Simulation summary

Within DFT (PBEsol), a neutral Pd vacancy (10-fold site) in Pd7SnSb2 (I4/mmm) (30-atom cell) is found to have an electronic density of states near the Fermi level (within about 0.4 eV) of 0.372 states/eV per atom. A neutral Ni vacancy defect (Va_Ni) (next to 12 Ni) in VNi7 (Fm-3m, No. 225) (32-atom cell) was studied in r2SCAN meta-GGA (remark: doubtful), where its electronic density of states near the Fermi level (within about 0.4 eV) equals 0.946 states/eV per atom, its spin polarisation in the vicinity of the Fermi level equals -66.04 %, its net magnetic moment of the simulation cell (spin only) equals 9.338 μB and its highest spin moment of any atom equals 1.042 μB. Within r2SCAN meta-GGA, a Hf-on-Ti substitution (Hf_Ti) (next to 4 Co, 4 Mo and 6 Ti) in Ti4MoCo3 (P4/mmm, No. 123) (1 in 16) is found to have an electronic density of states near the Fermi level (within about 0.4 eV) of 0.954 states/eV per atom. Within r2SCAN meta-GGA, rock-salt CrN (Fm-3m, No. 225) (remark: not the ground state) is found to have an electronic density of states near the Fermi level (within about 0.4 eV) of 0.480 states/eV per atom, a spin polarisation in the vicinity of the Fermi level of 83.92 % and a highest spin moment of any atom of 2.628 μB. In the lab, CrN (Fm-3m) shows an ordered moment of 2.4 μB (for Cr, in the orthorhombic phase below the Néel point, by neutron diffraction). Within r2SCAN meta-GGA, La substituting for Ti (14-fold site) in Ti (P6/mmm) (2.78% La) is found to have an electronic density of states near the Fermi level (within about 0.4 eV) of 1.109 states/eV per atom. A Pt-on-Pd substitution (Pt_Pd) (site 1 of 2) in MgPd2Cu (I4/mmm, No. 139) (1 in 16) was studied in r2SCAN+SOC, where its electronic density of states near the Fermi level (within about 0.4 eV) equals 0.231 states/eV per atom. Within BLYP, CuAuAgIn2 (P3m1, No. 156) (remark: doubtful) is found to have an electronic density of states near the Fermi level (within about 0.4 eV) of 0.256 states/eV per atom. Within TM, a Na substitutional (Na_Sn) in gray tin (Sn) (1 in 32) is found to have an electronic density of states near the Fermi level (within about 0.4 eV) of 0.238 states/eV per atom. Nb4TeS5 (Cm) was studied in DFT (PBEsol), where its electronic density of states near the Fermi level (within about 0.4 eV) equals 0.540 states/eV per atom and its energy relative to the composition-weighted average of Nb2Te3 and Nb2S3 in their C2/m forms equals 70.78 meV/atom. A neutral Ba vacancy defect (Vac_Ba) in BaAu2Ga2 (P4/nmm, No. 129) (40-atom cell) was studied in r2SCAN+SOC, where its electronic density of states near the Fermi level (within about 0.4 eV) equals 0.500 states/eV per atom. A neutral Zn-on-Mg antisite defect (Zn_Mg) in Sr5MgZn2 (Fmmm, No. 69) (32-atom cell) was studied in r2SCAN meta-GGA, where its electronic density of states near the Fermi level (within about 0.4 eV) equals 1.065 states/eV per atom. A neutral Pd-on-Pt antisite defect (Pd_Pt) in MgPtPdAu (Pmmm, No. 47) (32-atom cell) was studied in HSE06 hybrid DFT, where its electronic density of states near the Fermi level (within about 0.4 eV) equals 0.365 states/eV per atom. Within vdW-DF3-opt2, ordered In0.8Al0.2As0.6Sb0.4 (R3m, No. 160) is found to have an electronic density of states near the Fermi level (within about 0.4 eV) of 0.064 states/eV per atom. IrPt2CuAl8 (C222, No. 21) was studied in r2SCAN+SOC, where its electronic density of states near the Fermi level (within about 0.4 eV) equals 0.387 states/eV per atom. An Al-on-Fe substitution (Al_Fe) (site 1 of 4) in Fe7Co (P4/mmm, No. 123) (1 in 28) was studied in r2SCAN meta-GGA, where its electronic density of states near the Fermi level (within about 0.4 eV) equals 0.565 states/eV per atom, its spin polarisation in the vicinity of the Fermi level equals -36.81 %, its net magnetic moment of the simulation cell (spin only) equals 75.41 μB and its highest spin moment of any atom equals 2.682 μB. Within DFT (PBEsol), a neutral Pt-on-Cu antisite defect (Pt_Cu) in Pt4Cu3 (R3, No. 146) (28-atom cell) is found to have an electronic density of states near the Fermi level (within about 0.4 eV) of 0.847 states/eV per atom.